First-principles data

* CuNi15Ge4 in P4/mmm: r²SCAN intraband plasma frequency 2.34 eV, root-mean-square Fermi velocity 1.80 ×10⁵ m/s, resistivity–mean free path product (ρλ) 19.7 ×10⁻¹⁶ Ω m², ħω_p,min 1.60 eV, largest intraband plasma frequency 2.63 eV, ρλ product along the best axis 15.5 ×10⁻¹⁶ Ω m²
* TaNiB in Cmcm: r²SCAN volume-normalised absorption cross-section of a small spherical particle in water over 400–700 nm 11 μm²/μm³, volume-normalised absorption cross-section of a small spherical particle in water over 700–1350 nm 3.8 μm²/μm³
* Mo2InKO8 in Pnma: r²SCAN Bader partial charge averaged over K sites 0.90 e, Bader partial charge averaged over In sites 2.11 e, Bader partial charge averaged over Mo sites 2.74 e, Bader partial charge averaged over O sites -1.06 e
* PbFeB2O6 in R-3: r²SCAN+U volume-normalised absorption cross-section of a small spherical particle in water over 400–700 nm 14 μm²/μm³, volume-normalised absorption cross-section of a small spherical particle in water over 700–1350 nm 2.7 μm²/μm³
* InY2C in R-3m: r²SCAN Bader partial charge averaged over Y sites 1.70 e, Bader partial charge averaged over In sites -1.10 e, Bader partial charge averaged over C sites -2.30 e
* Pd6Au5Ge in Immm: r²SCAN Bader partial charge averaged over Pd sites 0.00 e, Bader partial charge averaged over Au sites -0.13 e, Bader partial charge averaged over Ge sites 0.61 e
* huntite-type lanthanum iron borate: r²SCAN+U V/N 10.3 Å³ per atom [measured: volume 10.09 Å³/atom (diffraction)]
* Al3PdHf3Si2 in P-62m: r²SCAN position of the reflectivity dip 420 nm, dip reflectivity R_dip 48 %
* SnNi5Sb in P4/mmm: r²SCAN E_f -0.09 eV per atom
* C15H16N2O5S in P-1: r²SCAN+rVV10 conduction-band density-of-states effective mass 13 m₀, 300 K effective density of conduction-band states N_C 1.2e+21 per cm³, ΔE to next CB 0.00 eV, hole mass 38 m₀, m*_DOS,h 14 m₀, effective density of states in the valence band at 300 K 1.3e+21 per cm³
* RuWB in Pnma: r²SCAN intraband plasma frequency 4.06 eV, root-mean-square Fermi velocity 4.11 ×10⁵ m/s, resistivity–mean free path product (ρλ) 13.2 ×10⁻¹⁶ Ω m², ħω_p,min 2.47 eV, largest intraband plasma frequency 5.92 eV, ρλ product along the best axis 6.93 ×10⁻¹⁶ Ω m²
* Sn3CoTe in P21: r²SCAN+rVV10 stiffness coefficient c11 133 GPa, stiffness coefficient c12 36.2 GPa, stiffness coefficient c13 44.6 GPa, stiffness coefficient c22 88.7 GPa, stiffness coefficient c23 52.7 GPa, stiffness coefficient c33 97.0 GPa
* ZrRu2 in Fd-3m: r²SCAN average Bader volume of Zr 13.8 Å³, average Bader volume of Ru 17.7 Å³
* barium dititanate (BaTi2O5) in C2: r²SCAN conduction-band density-of-states effective mass 1.4 m₀, 300 K effective density of conduction-band states N_C 4e+19 per cm³, ΔE to next CB 0.13 eV, hole mass 3.9 m₀, m*_DOS,h 5.5 m₀, effective density of states in the valence band at 300 K 3.2e+20 per cm³
* CsDy2Ag3Te5 in Cmcm: r²SCAN+rVV10 ΔE(VB1–VB2) 0.08 eV
* NbTiO4 in Cmmm: HSE06 max. abs. magnetic moment per Ti atom (within atomic spheres) 0.47 μB, max. abs. magnetic moment per Nb atom (within atomic spheres) 0.20 μB
* ordered Hf1.5Zr0.5Ge in Fmm2: r²SCAN E_f -0.74 eV per atom
* CrInCl6 in C2: r²SCAN+U+rVV10 electron effective mass along a direction 11° from the reciprocal axis c* 13 m₀, conduction-band effective mass along b 14 m₀
* Cu2Ba2S3 in C2/m: r²SCAN+rVV10 V_zz at the Ba nucleus -9.23 ×10²¹ V/m², η of the EFG at Ba 0.12, magnitude of the Ba quadrupole coupling constant 52.7 MHz, highest-frequency Ba NQR line 26.4 MHz, V_zz at the Cu nucleus 10.7 ×10²¹ V/m², η of the EFG at Cu 0.14
* NASICON-type PbTi4P6O24: r²SCAN compression modulus 69 GPa
* PuAgRbBr6 in P-31c: r²SCAN+rVV10 magnitude of the Pu spin magnetic moment with spin-orbit coupling 3.83 μB
* Sn4Ag2Sr3 in C2/m: r²SCAN calculated SOC-corrected band gap 0.00 eV
* V2TaCeO6 in R3: r²SCAN+U electron band mass 5.20 m₀
* C7H14BrNO in P-1: r²SCAN+rVV10 E_f -0.21 eV per atom
* Sr2Pt3AgGe4 in P-4m2: r²SCAN E_f -0.72 eV per atom
* Sn2Pd4YLa in R-3m, Sn-119 Mossbauer data: r²SCAN Sn isomer shift δ (vs. CaSnO3 or SnO2) 1.62 mm/s, quadrupolar splitting for Sn -1.04 mm/s, V_zz at the Sn nucleus 12.6 ×10²¹ V/m², η of the EFG at Sn 0.00
* Bi2Y2O in C2/m: r²SCAN+rVV10 compression modulus 58 GPa
* AlFeCo2 in P4/mmm: r²SCAN shortest Co–Fe distance 2.43 angstrom, shortest Co–Al distance 2.49 angstrom
* PtIrSr6Ba2 in Fm-3m: r²SCAN D(E_F) 0.84 per eV per atom
* V3CrPd12 in P4/mmm: r²SCAN density ρ 10.5 g/cm³
* CuPd2F6 in C2/c: r²SCAN+rVV10 shifted to the HSE06 gap n_∞ 1.89, clamped-ion dielectric permittivity ε(∞) 3.58, refractive index at 589 nm 2.01, birefringence Δn at long wavelengths 0.186, optical anisotropy Δn (589 nm) 0.193, ν_d 6.7
* InCaTlCl6 in P-31c: HSE06 calculated smallest valence-to-conduction band separation at the same k-point 4.25 eV, calculated SOC-corrected band gap 4.16 eV, calculated lowest direct bandgap including spin-orbit interaction 4.21 eV